First-principles data

Formula & Symmetry & Case & Functional & Remark & net magnetic moment μ [μB per atom] & measured \\
\hline
tetragonal FeSr2O3Cl (100) & P4/nmm, #129 & slab thickness = 5.8 Å & DFT (PBEsol) & not the ground state & 0.6 & - \\
tetrataenite (FeNi) & - & - & DFT (PBEsol) & - & 1.6 & FeNi (alloy, Fm-3m): saturation moment per atom = 1.64 μB (magnetic induction) \\
FeCo & - & (010) film, film thickness ~10 Å, {110}-oriented with respect to the parent cubic axes & optB88-vdW & - & 2.2 & - \\
orthorhombic VTiGe4 (110) & F222, #22 & slab thickness = 8.6 Å & rSCAN & - & 0.2 & - \\
CdCl2-type manganese chloride & - & - & DFT (r2SCAN) & not the ground state & 1.7 & - \\
RhCo4 & I4/m & (110) surface, 7.9 Å film & DFT (PBEsol) & - & 1.5 & - \\
B2 CoHf (110) & - & slab thickness = 4.5 Å & DFT (PBE) & doubtful & 0.0 & - \\
Ir2Ni & - & (0001) film, about 13 Å thick ({111} on the underlying cubic axes) & LDA (VWN) & - & 0.0 & - \\
CoCO3 & R-3c & - & DFT (PBE) & not the ground state & 0.6 & - \\
tetragonal AlMnY (100) & P4/nmm, #129 & slab thickness = 10.5 Å & DFT (PBEsol) & - & 0.8 & - \\
VFe & - & (110) film, about 10 Å thick, with Ti for the outermost V & DFT (PBEsol) & - & 0.1 & - \\
monoclinic CoFe2Mn2 (100) & C2/m, #12 & slab thickness = 11.5 Å & DFT (r2SCAN) & - & 2.4 & - \\
VSnSe4 & C2/m & - & DFT (LDA) & - & 0.1 & - \\
2H-BaCoO3 & P63/mmc & - & DFT (r2SCAN) & - & 0.2 & - \\
MnFeTe2 & P-3m1 & (10-10) surface, 14.4 Å film & DFT (LDA) & - & 1.2 & - \\
cubic perovskite barium ruthenate & - & - & DFT (r2SCAN) & - & 0.5 & saturation moment per atom = 0.16 μB (3C cubic perovskite) \\